{"compound": "AuTi15O32", "space_group": "No. 2", "method": "r²SCANh", "computed band gap [eV]": 1.55}
{"compound": "CrZrO5", "space_group": "No. 62", "method": "r²SCAN", "bulk elastic modulus [GPa]": 92}
{"compound": "Ti7WCu8P12", "space_group": "No. 6", "method": "r²SCAN", "bulk elastic modulus [GPa]": 144}
{"compound": "magnesium gallium sulfide", "space_group": "No. 15", "method": "r²SCAN", "average volume per atom [A^3/atom]": 21.1, "measured": "volume 20.81 Å³/atom (diffraction)"}
{"compound": "B2AsP", "space_group": "No. 33", "method": "HSE06", "computed band gap [eV]": 1.82}
{"compound": "Ta2CdC", "space_group": "No. 164", "system": "(0001) surface", "method": "r²SCAN", "WF [eV]": 4.39}
{"compound": "LiGeS2", "space_group": "No. 55", "method": "HSE06", "average volume per atom [A^3/atom]": 21.9}
{"compound": "Be3Nb2N4", "space_group": "No. 194", "method": "r²SCAN", "ΔHf [eV atom⁻¹]": -1.17}
{"compound": "Cu7Se4", "space_group": "No. 62", "method": "HSE06", "computed band gap [eV]": 0.00}
{"compound": "nickelous nitrate", "space_group": "No. 148", "method": "r²SCAN+U+rVV10", "remark": "the magnetic order is undecided", "maximum local magnetic moment [μB]": 1.70, "magnetisation μ0M [T]": 0.25, "min(E_non-FM) − EFM [meV per magnetic atom]": 0.0}
{"compound": "Ho2ScHfRe4Os4", "space_group": "No. 156", "system": "(10-11) surface", "method": "r²SCAN", "E_surf [J/m²]": 2.60}
{"compound": "wadsleyite (dimagnesium silicate)", "method": "TASK", "excess of the minimum direct energy gap over Eg (DFT, TASK functional) [eV]": 0.01}
{"compound": "Ac4GaN5", "space_group": "No. 36", "method": "r²SCAN+rVV10", "mass density [g/cm^3]": 9.11, "energy relative to competing phases [meV/atom]": 63, "cohesive energy Ec [eV atom⁻¹]": 5.45}
{"compound": "FeGeO3", "space_group": "C2/m", "system": "(100) surface", "method": "r²SCAN", "E_surf [J/m²]": 0.35}
{"compound": "Ba2Te3Se3", "space_group": "Cm", "method": "r²SCAN", "bulk elastic modulus [GPa]": 31}
{"compound": "Sc4SbAs3", "space_group": "Pm-3m", "method": "r²SCAN+rVV10", "mass density [g/cm^3]": 5.06, "energy relative to competing phases [meV/atom]": 54, "cohesive energy Ec [eV atom⁻¹]": 5.04, "N(EF) [per eV per atom]": 0.12}